compound  space group  system  functional  remark  result  expt.
Mg3HfZrTiN6  C2  -  GGA-PBEsol  -  polycrystalline longitudinal elastic wave velocity v_l 7.933 km s⁻¹; aggregate shear-wave velocity V_S 4.819 km s⁻¹; Debye temperature derived from elastic moduli 718.9 K  -
SnHgS2  P3m1  -  GGA-PBEsol  doubtful: it relaxed to a cell whose proportions differ from the given one's by over 8%; without LO-TO splitting  highest optical phonon frequency at Γ 342 cm^-1  -
Mg2GeO4  Cmc21  at 5 GPa  r²SCAN  without LO-TO splitting  highest optical phonon frequency at Γ 780 cm^-1  Mg2GeO4 (Fd-3m) at ambient pressure: highest zone-centre phonon 777 cm⁻¹ (powder, Raman)
NaN3  #166  -  GGA-PBEsol  -  static dielectric constant 4.9  static permittivity 6.4
MgPd2Ag  #225  -  r²SCAN  -  ΔH_f -0.44 eV per atom  -
Al5PAs2Sb2  #160  -  HSE  doubtful: it includes the strain energy of another functional's geometry  ΔH_f -0.45 eV per atom  -
Al2BP3  I-4m2  +6.75% shear strain between [001] and [110]  GGA-PBEsol  -  theoretical E_g^dir 0.783 eV  -
HfZr3In2  P-3m1  -  HSE  -  polycrystalline longitudinal elastic wave velocity v_l 4.563 km s⁻¹; aggregate shear-wave velocity V_S 2.485 km s⁻¹; Debye temperature derived from elastic moduli 293.9 K  -
K2Sr2AsP  #115  -  PBEsol+SOC  -  theoretical bandgap 1.00 eV  -
Cd5PbSSe5  #146  lattice parameters set to Cd5HgSSe5 values  GGA-PBEsol  doubtful: a control may not isolate what it is meant to, or may not be quite as described  theoretical bandgap 0.37 eV  -
HfMoC  P31m  -  SCAN  doubtful: it includes the strain energy of another functional's geometry  ΔH_f -0.49 eV per atom  -
Mg3Zn2O5  #166  -  PBEsol+U  -  theoretical bandgap 3.32 eV  -
In3NAsSb  P3m1  +1% uniaxial strain along [1-100]  optB86b-vdW  -  average DOS within approximately ±0.2 eV of the Fermi level 0.177 states/eV per atom  -
Ti3RuAl2N2  #156  -  r²SCAN  -  volume per atom 13.1 Å³ per atom  -
IrRe3  Pm-3m  -  vdW-DF-cx  -  ΔH_f -0.10 eV per atom  -
MgO  #156  -  HSE  -  volume per atom 11.9 Å³ per atom  MgO (Fm-3m): volume 9.34 Å³/atom (diffraction)
NiAlAs  #216  -  SCAN  -  volume per atom 14.5 Å³ per atom  -
ZrPd2P2  #164  -  r2SCAN+rVV10  -  average DOS within approximately ±0.2 eV of the Fermi level 0.610 states/eV per atom  -
YCuAg  #12  -  MACE-MPA-0 (machine-learned potential)  -  bulk modulus 75 GPa  -
LuMoO4Br  #2  uniaxial ε_[001] = +1.6%, ε_⊥ = 0  DD-RSH-CAM+SOC  -  theoretical E_g^dir 4.629 eV  -
A15 Ta3Si  #223  -  GGA-PBEsol  -  volume per atom 16.3 Å³ per atom  -
ZrAuZnSn  #47  -  HSE  doubtful: it includes the strain energy of another functional's geometry  ΔH_f -0.45 eV per atom  -
BaSr5Mg2Ag4  #139  -  r²SCAN  -  average DOS within approximately ±0.4 eV of the Fermi level 0.769 states/eV per atom  -
RbK3Po2  #115  -  r2SCAN+D3(BJ)-ATM  -  static dielectric constant 5.7  -
HfV2SiC4  #156  -  HSE12  -  volume per atom 12.0 Å³ per atom  -
SnGeS4  #82  -  DFT-LDA  doubtful: it relaxed to a cell whose proportions differ from the given one's by over 8%  theoretical E_g^dir 1.740 eV  -
Bi2O2S  Pnnm  at 16 GPa  WC  -  theoretical bandgap 0.76 eV  -
AgScSiSe4  #82  -  WC  -  conduction-band effective mass 0.73 m0  -
SrPbO3  #140  -  AM05  -  theoretical bandgap 0.28 eV  SrPbO3 (Pnma): band gap 1.76 eV (optical)
HfTi2SiC4  #156  -  r2SCAN+D3(BJ)-ATM  -  hole eff. mass (directional harmonic avg.) 1.137 m0  -
Pb3SiGe4  #160  -  HSE  -  volume per atom 28.1 Å³ per atom  -
AgGa7  #225  -  HSE  -  ΔH_f 0.05 eV per atom  -